r2SCAN run on V3AlN (space group Cmcm), on the lattice of V3GaN finished: near-Fermi-level density of states (DOS, window half-width ≈ 0.2 eV) = 0.766 states/eV per atom
DD-RSH-CAM run on tin(II) bromide (space group P-3m1) finished: theoretical energy gap = 3.1 eV [measured: SnBr2 (Pnma): band gap = 3.4 eV (powder, 300 K, diffuse reflectance)]
SCAN+rVV10 run on CaTiIrAl (space group P4/nmm), -1.5% biaxial strain in the (110) plane finished: strain energy = 6.012 meV/atom, mean in-plane stress σ∥ (positive = tensile) = -3.584 GPa
LDA run on Cs₂K₂HfSe₄ (space group C222) (remark: doubtful) finished: harmonic mean of the directional hole effective masses = 3.111 mₑ
PET-OMAD-S (machine-learned potential) run on Ga₂GeO₅ (space group Pnnm), at 5 GPa finished: volume per atom = 12 Å³/atom
r²SCANh run on Pb₂SnZnS₄ (space group Pm), at 4 GPa finished: theoretical minimum direct band gap = 2.034 eV
rev-vdW-DF2 run on Hf₃Ti₃S₂Se₁₀ (space group Cm) finished: formation energy from the elements = -1.3 eV/atom
r2SCAN run on Ti₃Ni₄Ge₄ (space group Immm) finished: lattice parameter a = 3.778 Å, lattice parameter b = 6.434 Å, c = 12.40 Å, theoretical density = 7.370 g/cm^3, average nearest-neighbor distance = 2.422 Å, d_min(Ti–first shell) = 2.643 Å
r²SCAN+rVV10 run on silicon-II finished: volume per atom = 15 Å³/atom [measured: Si (Fd-3m): volume = 20.02 Å³/atom (298 K, diffraction)]
PBEsol run on ordered PbS₀.₂₅Se₀.₅Te₀.₂₅ (space group P2/m) finished: volume per atom = 29 Å³/atom
r2SCAN run on Hg₅Be₂Te₇ (space group R-3m) finished: formation energy from the elements = 0.0 eV/atom
HSE06 run on K₂Ag₂TiS₄ (space group P2), C222 order with 50% unlike pairs finished: theoretical energy gap = 2.4 eV
PET-MAD-S 1.6 (machine-learned potential) run on CsNaMgPb (space group Ama2) finished: volume per atom = 43 Å³/atom
PBEsol run on V₄ZnC₂As (space group P-6m2), -1.5% uniaxial strain along [11-20] finished: near-Fermi-level density of states (DOS, window half-width ≈ 0.2 eV) = 0.526 states/eV per atom, strain energy = 2.392 meV/atom, stress along the uniaxial loading direction (positive for tension) = -4.489 GPa
PET-OMat-S (machine-learned potential) run on ordered Zr₀.₅Ti₀.₅C (space group P-3m1) finished: formation energy from the elements = -0.8 eV/atom
SCAN run on Co2NiAl (space group Fm-3m), +1.6% uniaxial strain along [111] finished: near-Fermi-level density of states (DOS, window half-width ≈ 0.2 eV) = 0.362 states/eV per atom, Fermi-surface average of vF = 4.633 10⁵ m/s, spin polarization around the Fermi energy = 8.76 %, highest spin magnetic moment among all atomic sites = 1.252 Bohr magnetons, strain energy = 3.192 meV/atom, stress along the uniaxial loading direction (positive for tension) = 6.561 GPa